First-principles data

crystal  space group  case  functional  remark  result  lab value
Cu2SeSiTe2  Cmc21, no. 36  -  r2SCAN  -  volume 24 Å³/atom  -
LaTiO2N (LTON)  I212121, no. 24  -  r2SCAN  -  density 6.29 g/cm³; energy above competing phases -3 meV/atom; cohesive energy 6.80 eV/atom  -
hafnium tin carbide MAX phase  -  (0001) face  PET-MAD, on structures that it relaxed and DFT didn't  on the Hf side of (0001), with the saddle 0.78 eV below the gas  barrier to splitting gaseous H2O by a learned potential, which relaxed the structures 0.00 eV  -
InSbO4 (indium antimonate)  Cmmm, no. 65  (0 1 0) face  HSE06, as a correction to r2SCAN+rVV10  -  ionisation energy by HSE06 8.84 eV; electron affinity by HSE06 at the most stable face 6.06 eV  -
perovskite lanthanum yttriate  -  -  DD-r2SCANH with spin-orbit coupling  -  calculated band gap 7.3 eV  -
BaO4Sn3  P-62c, no. 190  -  DD-RSH-CAM with spin-orbit coupling  -  calculated band gap 3.0 eV  -
Ca3Fe2O14Si4  P21/c, no. 14  -  r2SCAN+U  -  net magnetic moment 0.0 μB/atom  -
O6RhSr2Ta  I4/m, no. 87  (1 1 4) face  r2SCAN  -  surface energy 1.7 J/m2  -
NbV  Pm-3m, no. 221  -  r2SCAN  -  shear modulus 35 GPa; Young's modulus 97 GPa  NbV (alloy, Im-3m): shear modulus = 39.7 GPa (Hill average of constants from in-situ neutron diffraction), Young's modulus = 109.7 GPa (Hill average of constants from in-situ neutron diffraction)
Ga7La3Ni4  C2/m, no. 12  (1 1 2) face, ISPIN = 1  r2SCAN+rVV10  -  surface energy 1.2 J/m2  -
LaRu3B2  P6/mmm  -  PBEsol  -  calculated band gap 0.0 eV  -
AlBi7O28Si8  C2, no. 5  -  r2SCANh  -  calculated least direct gap 3.66 eV; calculated band gap with spin-orbit coupling 3.12 eV; density 6.28 g/cm³; energy above competing phases 73 meV/atom  -
LuMgCrS4  Imma  -  r2SCAN+rVV10  -  formation energy -1.7 eV/atom  -
SrAl2SiO3N2  P212121  -  PBEsol ΔSCF, scaled to measurement  -  estimated energy of Ce³⁺'s lowest 4f-5d absorption 3.42 eV  -
InLa3Te2  Immm, no. 71  neutral Te vacancy (VTe)  r2SCAN+rVV10  -  change of the net moment by a vacancy 0.00 μB  -
ordered ZnSe0.5S0.5  P-4m2, no. 115  -  r2SCAN  -  volume 21 Å³/atom  -
Ca3SiO5 (C3S)  I4/mcm, no. 140  -  r2SCAN  -  calculated band gap 4.7 eV  -
CrB-type strontium monogermanide  -  -  r2SCAN  -  net magnetic moment 0.0 μB/atom  -
Mo2O9Zn3  P21/m, no. 11  (0 1 0) face  r2SCAN+U  -  surface energy 0.5 J/m2  -
AlB2-type yttrium diboride  -  -  r2SCAN+rVV10  -  calculated band gap 0.0 eV  band gap = 0 eV (metallic, no gap)
Ti3Mn2Hg  P4/mmm  -  r2SCAN  -  net magnetic moment 0.0 μB/atom  -
ordered Mg0.6Hg0.4Se  I-4m2, no. 119  -  r2SCAN+rVV10  -  binding energy of a hydrogen-like donor 17.0 meV; orbital radius of a hydrogen-like donor 37.2 Å; static permittivity that screens a point charge 11.4  -
TlGaF6  R-3  bands: hse06, direction: fastest, kelvin: 300, field: 100, length: 50  ensemble Monte Carlo (on r2SCAN's valleys corrected by HSE06)  -  maximum drift velocity of electrons 1.39 10⁷ cm/s; field at which electrons reach 90% of their maximum velocity 750 kV/cm; drift velocity of electrons at 100 kV/cm 0.26 10⁷ cm/s; mean energy of electrons at 100 kV/cm 0.042 eV; mean velocity of electrons over their first 50 nm at 100 kV/cm 0.26 10⁷ cm/s; electron mobility along the field by Monte Carlo 28 cm²/(V s)  -
double perovskite CrFeLa2O6  P21/c, no. 14  -  r2SCAN+U  -  shear modulus 89 GPa; Young's modulus 230 GPa  -